Simulation summary

face-centered cubic Pt; LDA; volume 14.7 Å³/atom [measured: volume 15.08 Å³/atom (diffraction)]
AlInN2 (P4/mmm); PBE; volume 11.0 Å³/atom
AlCsOS (Imma); PBE; volume 24.6 Å³/atom
SSeTi (P3m1); LDA; volume 18.8 Å³/atom
Cd2HgTe3 (Pm); PET-OMAD-S (machine-learned potential); volume 34.4 Å³/atom
Ge3Sn (R3m); PBE; volume 27.0 Å³/atom
NTi2 (Fddd); PBEsol; volume 12.3 Å³/atom [measured: NTi2 (I41/amd): volume 12.58 Å³/atom (diffraction)]
N3Nb2Ta4 (C2/m); PBE; volume 13.5 Å³/atom
CGeSi4 (C2221); LDA; volume 16.1 Å³/atom
CoMnSn2 (Fm-3m); PBEsol (remark: not the ground state); volume 15.7 Å³/atom
anti-CdI2-type OTi2; PBE; volume 12.3 Å³/atom
Na4SSe (P4/mmm); AM05; volume 25.1 Å³/atom